Computed values

HSE03 predicts that antifluorite sodium monosulfide (111) (15.1 Å slab) has a calculated min. direct gap of 3.141 eV. PBEsol gives GaNbO4 (space group Cmmm) a calculated min. direct gap of 1.570 eV. PBE predicts that the (11-20) surface of InAlPSb (space group P3m1) (6.4 Å film) has a calculated min. direct gap of 0.713 eV. HSE06@PBE predicts that a sheet of 4H-plumbous iodide (space group P6_3mc) (3-layer stack) has a calculated min. direct gap of 2.977 eV. In the lab, PbI2 (P63mc) shows an optical gap of 2.58 eV (nanostructure, 3 layers, 3 nm, 4 K, exciton photoluminescence peak wavelength). PBE gives Cd4S3Se (space group Cm) a calculated min. direct gap of 0.878 eV. r2SCAN gives a sheet of TiSn2S6 (space group C2/m) (2-layer stack) a calculated min. direct gap of 1.184 eV. LDA gives YNaOS (space group P3m1) a calculated min. direct gap of 3.342 eV. PBE+D4 predicts that the (0001) surface of α-quartz SiO2 (space group P3221) (10.9 Å film) has a calculated min. direct gap of 3.838 eV. In the lab, bulk SiO2 (P42/mnm) shows an optical gap of 8.75 eV (single crystal, 290 K, optical absorption threshold). PBEsol gives SrCu2S2 (100) (space group I4/mmm) (11.2 Å slab) a calculated min. direct gap of 0.377 eV. PBEsol predicts that rutile-type magnesium dihydride (100) (20.1 Å slab) has a calculated min. direct gap of 3.410 eV. PBE gives Ga5AlN6 (10-10) (space group P31m) (14.4 Å slab) a calculated min. direct gap of 1.938 eV. HSE06@PBE gives a sheet of brucite MgH2O2 (space group P-3m1) (3-layer stack) a calculated min. direct gap of 5.029 eV. PBE predicts that the (100) surface of ZrO2 (space group P42/nmc) (9.1 Å film) has a calculated min. direct gap of 3.058 eV. When ZrO2 (tetragonal, P42/nmc) is measured, the smallest direct gap is 5.87 eV (film, nanostructure, 5 nm layers in Al2O3 nanolaminate, Al2O3 absorption subtracted, optical transmission and reflection). vdW-DF2 predicts that a sheet of SbGaSe2Te (space group Cm) (1-layer slab) has a calculated min. direct gap of 0.839 eV. PBE0@PBE gives scheelite lanthanum orthoniobate (001) (5.7 Å slab) a calculated min. direct gap of 6.959 eV. Measurements on bulk LaNbO4 (monoclinic fergusonite, C2/c) find a band gap of 4.35 eV (powder, UV-vis diffuse reflectance). HSE06@PBE predicts that gamma-tellurium(IV) oxide has a calculated min. direct gap of 4.370 eV. Experiment gives TeO2 (alpha-TeO2 (paratellurite), P41212) a smallest direct gap of 3.79 eV (powder, diffuse reflectance spectroscopy). LDA predicts that zincblende Si0.5Ge0.5 (110) (space group F-43m) (hydrogen-terminated film, 4.0 Å thick) has a calculated min. direct gap of 2.212 eV. PBE+D3(BJ) gives 3R-moly disulfide (space group R3m) a calculated min. direct gap of 1.774 eV. HSE06@PBE gives alpha-aluminum(III) oxide (space group R-3c) a calculated min. direct gap of 7.932 eV. When it is measured, the band gap is 8.7 eV (hR10, ceramic, >99% purity). PBE predicts that Cu2AlGaO4 (11-20) (space group P-3m1) (7.4 Å slab) has a calculated min. direct gap of 0.874 eV. PBEsol predicts that Ag3Br2I (110) (space group I4/mmm) (5.8 Å slab) has a calculated min. direct gap of 1.995 eV. PBE gives chalcopyrite cadmium germanium diarsenide (110) (12.6 Å slab) a calculated min. direct gap of 0.706 eV. In experiments on bulk CdGeAs2 (I-42d), the band gap is 0.57 eV. PBEsol gives ordered Mg0.5Zn0.5O (11-20) (space group R3m) (8.2 Å slab) a calculated min. direct gap of 1.805 eV. Experiment gives Mg0.5Zn0.5O (alloy, P63mc) a band gap of 4.5 eV (film). LDA gives the (100) surface of In2GaN3 (space group Cmc21) (10.4 Å film) a calculated min. direct gap of 0.541 eV.